ScHf3Pt12 in P4/mmm / r2SCAN / theoretical fundamental gap including spin–orbit effects 0.00 eV
Cs3AcAs2O6 in P-3m1 / r2SCAN / electron effective mass for density of states calculations 4.1 mₑ / Nc at 300 K 2.1e+20 cm⁻³ / energy separation to the next conduction band 0.00 eV / valence-band hole effective mass 1.6 mₑ / mdh* 3.5 mₑ / valence-band effective DOS at 300 K 1.7e+20 cm⁻³
CuGa2Cl8 (copper(II) tetrachlorogallate) in P2_1/c / r²SCAN+rVV10 / mdh* 5.8 mₑ / valence-band effective DOS at 300 K 3.5e+20 cm⁻³ / energy separation to the next valence band of the same spin 0.00 eV / splitting between the highest spin-up and highest spin-down valence states 0.10 eV
MnCu6Au5 in Immm / r2SCAN / μ_0M_s 0.28 T / spin polarization at the Fermi level -13 %
C5H4CdN2O5 in P2_1/c / r²SCAN+rVV10 / V/N 9 Å³ per atom; vs experiment: volume = 9.79 Å³/atom (295 K, diffraction)
Ca3CuAg in P2_1/m / r2SCAN / stiffness matrix element C11 46.4 GPa / stiffness matrix element C12 29.6 GPa / stiffness matrix element C13 21.0 GPa / stiffness matrix element C22 49.1 GPa / stiffness matrix element C23 27.9 GPa / stiffness matrix element C33 41.4 GPa
MgV2O2F6 in P1 / r²SCAN+U / Curie temperature TC 23 K / TMF 165 K / Curie-Weiss temperature θCW 165 K / spin wave (SW) bandwidth WSW 168 meV
AgCuCdSiS4 in I-4 / r²SCAN + SOC / spin-splitting energy ΔE (VB) 1 meV / valence-band spin-splitting constant 0.09 eV Å / magnitude of the conduction-band spin splitting 0.00 meV